Q: What does DFT (LDA) give for BiAsOS$_{2}$ in P4/nmm?
A: The volume is 18.5 Å³ per atom.

Task: estimate the SevenNet-l3i5 (machine-learned potential) result for CuAu$_{2}$Sb in Pmmm.
Answer: elastic constant C11 109.5 GPa, elastic constant C12 102.0 GPa, elastic constant C13 53.70 GPa, elastic constant C33 156.0 GPa and elastic constant C44 0.03 GPa

Task: estimate the DFT (LDA) result for Ba$_{2}$SbBr in R-3m (remark: doubtful).
Answer: hole mass (harmonic mean over directions) 0.561 m_e

Task: estimate the DFT (PBEsol) result for Li$_{9}$BiSb$_{2}$ in Immm (+1.5% (001) biaxial strain).
Answer: hole mass (harmonic mean over directions) 0.262 m_e, energy relative to the unstrained cell 2.105 meV/atom and mean in-plane stress, positive in tension 1.242 GPa

Task: estimate the HSE06+D3 result for C16H48Ge4Ga2P2 in P-1.
Answer: calculated smallest direct gap 5.116 eV

Task: estimate the hybrid DFT (HSE06) result for Li$_{2}$MgSnTe$_{4}$ in I-4.
Answer: energy of formation -0.79 eV per atom

Q: What does r²SCAN+rVV10 give for MoTiSe$_{3}$Te in Cm?
A: The mean distance from the Mo site to its 6 nearest neighbours is 2.589 Å.

Q: What does DFT (PBEsol) give for MnPtCu$_{2}$ in P4/mmm (at 7.5 gigapascals)?
A: The net moment is 1.13 μB per atom.

Task: estimate the PBEsol+DMFT result for NbPt$_{2}$ in Immm.
Answer: largest lasting moment of a d shell in the paramagnet 0.088 μB, largest instantaneous moment of a d shell 1.721 μB and mass enhancement of the quasiparticles 1.060

Q: What does MACE-MPA-0 (machine-learned potential) give for D019 MoIr$_{3}$?
A: The volume is 14.5 Å³ per atom.
When it is measured, the volume is 14.29 Å³/atom (diffraction).

Task: estimate the BEEF-vdW result for RuCo in Pmma (remark: doubtful).
Answer: volume 12.3 Å³ per atom

Q: What does PET-OMat-S (machine-learned potential) give for Li$_{3}$RhH$_{6}$ in C2/m?
A: The lowest optical phonon at the zone centre (negative if imaginary) is 136.2 cm⁻¹.